According to r2SCAN, Hf2V3Si (space group P63/mmc) has a shear elastic modulus of 72 GPa and a Young's modulus of elasticity of 182 GPa.
According to r2SCAN, a (010)-oriented surface of K2PdSb2 (space group No. 63) has a VBM depth below vacuum of 2.74 eV.
In the lab, ZnF2 (P42/mnm) shows a volume of 11.56 Å³/atom (diffraction). According to HSE06, rutile ZnF2 (space group P42/mnm) has a mean atomic volume of 11.8 A^3/atom.
At the r2SCAN level, a (0001)-oriented surface of Li3Ga2N3 (space group No. 186) (remark: may be polar) shows a surface energy γ of 0.86 J/m^2.
At the r2SCAN level, sillenite-type Bi12TiO20 shows a magnetic moment per atom of 0.00 μB per atom.
According to r2SCAN, MgNiH3 (space group No. 221) has a shear elastic modulus of 47 GPa and a Young's modulus of elasticity of 125 GPa.
At the r2SCAN+rVV10, against HSE06's band edges level, interstitial H in HgZn2Te3 (space group Cc) shows a defect donor level below the conduction band edge of 0.48 eV, an acceptor level above the VBM of 0.96 eV, a deepest defect energy level (above the VBM or below the CBM, whichever is closer) of 0.48 eV and a H⁺ interstitial formation energy at the valence band edge of 1.13 eV.
According to r2SCAN, interstitial carbon in ScNi4As2 (space group No. 136) has a C binding energy (one added atom) of -2.34 eV, a partial atomic volume of a single added C atom of 12.6 Å³ and a Δμ_tot of the cell upon incorporation of a single C atom of 0.00 Bohr magnetons.